Calculated properties

PBE+D3 predicts that SnSi4C5 (R3m) (-0.5% biaxial strain in the (0001) plane) has an effective mass of electrons of 0.37 m_0.

DFT (PBEsol) gives MoO6W (P4cc) (-0.8% biaxial strain in the (001) plane) a V/N of 13.3 Å³/atom.

DFT-LDA predicts that AsBrZn2 (R3m) has an a of 4.050 Å, a c lattice constant of 19.86 Å, a D_calc of 5.044 g/cc, a ⟨dNN⟩ of 2.396 Å, a shortest Zn–X distance (X in the first shell) of 2.311 Å and a d_max from Zn to its first coordination shell of 2.343 Å.

DFT (PBE) gives CaFeOS (Cmc21) (at 4 GPa) a V/N of 16.0 Å³/atom. Experimentally, CaFeOS (P63mc) at ambient pressure has a volume of 17.29 Å³/atom (293 K, diffraction).

MACE-MPA-0 (machine-learned potential) predicts that LiAg2Sn (P42/mmc) has a ΔHf of -0.15 eV per atom.

DFT (PBEsol) predicts that hexagonal Si2W (P6222) (+0.75% biaxial strain in the (10-10) plane) has a V/N of 13.5 Å³/atom. In experiments on unstrained Si2W (I4/mmm), the volume is 13.48 Å³/atom (diffraction).

PBE+D3(BJ) gives 1T-Se2Sn (+3% biaxial strain in the (0001) plane, other dimensions held) a frequency of the lowest Γ-point optical mode (negative values denote imaginary frequencies) of 119.7 cm^-1.

rSCAN predicts that C2Ti3 MXene (P63/mmc) has an electronic DOS in a window of about ±0.2 eV centered on the Fermi energy of 0.325 states/eV per atom.

MACE-MPA-0 (machine-learned potential) predicts that delafossite-type CuN2Ta (-1.2% biaxial strain in the (0001) plane) has a strain-induced change in total energy of 5.072 meV per atom and a mean biaxial stress (tension positive) of -5.378 GPa.

r2SCAN meta-GGA predicts that Al8Cu3Ir (C222) (+3% biaxial strain in the (010) plane) has an a of 5.006 Å, a lattice parameter b of 8.235 Å, a c lattice constant of 8.865 Å, a D_calc of 5.440 g/cc, a ⟨dNN⟩ of 2.554 Å and a shortest Ir–X distance (X in the first shell) of 2.503 Å.

rev-vdW-DF2 predicts that body-centered tetragonal OZn has a V/N of 12.7 Å³/atom. Measurements on OZn (P63mc) find a volume of 11.80 Å³/atom (diffraction).

DFT (PBE) predicts that HfO8Sn3 (Pmmm) (at 3 GPa) has a calculated energy band gap of 1.07 eV.

PBE+U predicts that Eu4Ta2O9 (P-3m1) has a ΔHf of -3.33 eV per atom.

DFT (PBE) gives Sr2ZrO4 (Pbam) an effective mass of electrons of 0.72 m_0.

r2SCAN meta-GGA gives CSi (P-6m2) (remark: doubtful: it includes the strain energy of another functional's geometry) a ΔHf of 1.12 eV per atom. When CSi (phase not stated) is measured, the formation enthalpy is -65.29 kJ/mol (298.15 K).

DFT (PBEsol) predicts that Si2VZr (Pmn21) has an electronic DOS in a window of about ±0.2 eV centered on the Fermi energy of 0.668 states/eV per atom.

PET-OMat-S (machine-learned potential) gives ScSi2V (Pmn21) a V/N of 15.5 Å³/atom.

rVV10 gives SSe3Sn4 (Cm) (remark: doubtful: the k-mesh, or the interpolation on it, may be too coarse) a ΔHf of -0.54 eV per atom.

DFT (PBEsol) predicts that GaAl2As3 (P3m1) (+2.4% biaxial strain in the (0001) plane) has a lattice strain Δd/d0 of the (0001) planes of -1.220 %.

PET-OMAD-S (machine-learned potential) predicts that H4KNaPd (I-4m2) (remark: without LO-TO splitting) has a highest phonon wavenumber at q = 0 (without LO–TO splitting) of 1868 cm^-1.

r2SCAN meta-GGA predicts that hcp Ag (P63/mmc) (remark: doubtful: it includes the strain energy of another functional's geometry) has an energy relative to fcc of 1.01 meV per atom.

DFT (PBEsol) gives GaN3Sc2 (P-3m1) (-1% biaxial strain in the (0001) plane) an a of 3.093 Å, a c lattice constant of 7.527 Å, a D_calc of 5.370 g/cc, a ⟨dNN⟩ of 2.171 Å, a shortest N–X distance (X in the first shell) of 2.143 Å and a d_max from N to its first coordination shell of 2.212 Å.

DFT (PBE) gives O2V (Pnma) a ΔHf of -2.49 eV per atom. In experiments on O2V (P21/c), the formation enthalpy is -715.5 kJ/mol, or -2.472 eV/atom (298 K).

DFT (PBE) gives CuBiS2 (Pnma) (+3% uniaxial strain along [100]) a V/N of 22.9 Å³/atom. As measured, unstrained CuBiS2 (Pnma) has a volume of 21.85 Å³/atom (diffraction).

EAM (force field) predicts that D022 Al3Ti (I4/mmm) (remark: doubtful: it relaxed to a cell whose proportions differ from the given one's by over 8%) has a frequency of the lowest Γ-point optical mode (negative values denote imaginary frequencies) of 159.5 cm^-1.

AM05 predicts that ReO3-type O3W (-0.5% biaxial strain in the (001) plane) has a strain-induced change in total energy of 1.721 meV per atom and a mean biaxial stress (tension positive) of -3.577 GPa.

DFT (PBEsol) predicts that C3Ge4Si7 (Imm2) (at 5 GPa) has a V/N of 15.2 Å³/atom.

PET-OMat-S (machine-learned potential) predicts that In2GaBSb4 (Pm) has a bulk modulus B of 46 GPa.

GFN1-xTB (tight binding) predicts that willemite-II N4Si3 (+2.4% uniaxial strain along [001], other dimensions held) has an effective mass of electrons of 0.77 m_0. In the lab, N4Si3 (amorphous) shows an electron mass of 0.5 m_e (film, approximate value).

DFT (PBEsol) gives Mg2SSe (Pmn21) a D_calc of 2.734 g/cc, a ⟨dNN⟩ of 2.476 Å, an a of 4.116 Å, a lattice parameter b of 7.156 Å, a c lattice constant of 6.584 Å and an avg. NN distance at the Mg site (4 neighbors) of 2.509 Å.

DFT (PBEsol) predicts that α-NiS (P63/mmc) (+2.4% biaxial strain in the (0001) plane, other dimensions held) has a ⟨dNN⟩ of 2.380 Å, a shortest Ni–X distance (X in the first shell) of 2.380 Å and a d_max from Ni to its first coordination shell of 2.538 Å.

RPBE predicts that BiScAl2O6 (I-42m) has a V/N of 10.6 Å³/atom.